C16H22N2O5 (P1): calculated and measured properties

Volume
- calculated, r2SCAN+rVV10: 8.37 Å³/atom
- measured: 9.39 Å³/atom (293 K, diffraction)